Calculated properties

| Formula | Symmetry | Functional | Remark | Result | lab value |
|---|---|---|---|---|---|
| K2TaNbO6 | R3m | GW (G0W0@PBE) | - | calculated smallest direct gap 3.505 eV | - |
| InSb | P4/mmm | MACE-MPA-0 (machine-learned potential) | - | lowest optical phonon at the zone centre (negative if imaginary) -38.01 cm⁻¹ | - |
| TiAl3-type TaPd3 | - | revTPSS | doubtful: it includes the strain energy of another functional's geometry | formation energy -0.48 eV/atom | formation enthalpy = -144.4 kJ/mol (direct synthesis calorimetry at 1473 K) |
| MgAl | Fd-3m | WC | - | mean Fermi velocity 9.980 10⁵ m/s | - |